Formula  Space group  Theory  ε_s  experiment
BeCN2  I-4m2  r2SCANh  6.3  -
tetragonal PbTiO3  P4mm  HSE06  30.0  static permittivity = 200 (ceramic, approximate)
lutetium mercury fluoride LuHgF5  C2/c  PBE0  12.6  -
indium aluminum oxide InAlO3  P63/mmc  r²SCAN  9.9  -
indium gallium nitride InGa2N3  Cc  r2SCANh  10.6  -
strontium gallium oxide Sr2Ga2O5  Pbca  r²SCAN  11.2  -
ordered Hf0.5Zr0.5O2  Cmmm  PBE0  27.6  Hf0.5Zr0.5O2 (ferroelectric orthorhombic, Pca21): static permittivity = 40 (film, 10 nm, C-V measurement)
W3Si2O13  P-1  r2SCAN+U  40.9  -
barium zirconium oxide Ba2Zr7O16  R-3  r²SCAN  22.2  -
platinum selenide PtSe2  R-3m  HSE06+D3  12.6  -
strontium actinium oxide SrAc2O4  I-42d  r²SCAN  30.4  -
TaO(AsO4)  P4/n  r²SCAN  14.6  -